{"compound": "zinc-blende ZnSe", "system": "-1% equibiaxial strain in (001)", "method": "PET-OMat-S+D3(BJ) (machine-learned potential)", "V/N [A^3/atom]": 22.5, "measured": "unstrained ZnSe (F-43m): volume 22.76 Å³/atom (diffraction)"}
{"compound": "LuAuGe", "space_group": "P6_3mc", "system": "+4.5% equibiaxial strain in (0001)", "method": "DFT (PBEsol)", "density of states within about 0.2 eV of the Fermi energy [states/eV per atom]": 0.196, "intraband plasma frequency ωp (isotropic average) [eV]": 1.996, "intraband plasma energy for polarisation parallel to the basal plane [eV]": 2.220, "c-axis unscreened plasma energy [eV]": 1.449, "orientationally averaged ρλ figure of merit [10⁻¹⁶ Ω m²]": 63.62, "(ρλ)_ab [10⁻¹⁶ Ω m²]": 54.05}
{"compound": "D022 NbAl3", "method": "r2SCAN meta-GGA", "remark": "doubtful", "ρab (phonon-limited, 300 K) [μΩ·cm]": 22.46, "phonon-limited electrical resistivity ρc at 300 K [μΩ·cm]": 20.52, "electron-phonon interaction constant lambda": 0.067, "average distance an electron travels between collisions at 300 K [nm]": 49.41}
{"compound": "wurtzite ZnTe", "system": "-2.4% equibiaxial strain in (0001)", "method": "AM05", "V/N [A^3/atom]": 27.3, "measured": "unstrained ZnTe (P63mc): volume 27.59 Å³/atom (diffraction)"}